Calculated properties

According to LDA+U, a nanosheet of rhombohedral GeTiO3 (R-3) (2 layers thick) has an ionization potential of 5.55 eV.
At the DFT-LDA level, the (010) surface of Sr3Ca2O5 (C2/m) (7.0 Å film) shows an ionization potential of 3.65 eV.
Experiment gives WS2 (R3m) an ionisation energy of 5.74 eV (film, 1 layer). At the DFT-LDA level, a nanosheet of 2H-tungsten(IV) sulfide (P63/mmc) (1 monolayer) shows an ionization potential of 6.05 eV.
At the DFT (PBEsol) level, a (11-20)-oriented slab of HfSiC2 (≈10-Å-thick layer with the outermost Hf substituted by Ti, indices in the ordered crystal's lattice basis) shows an ionization potential of 4.11 eV.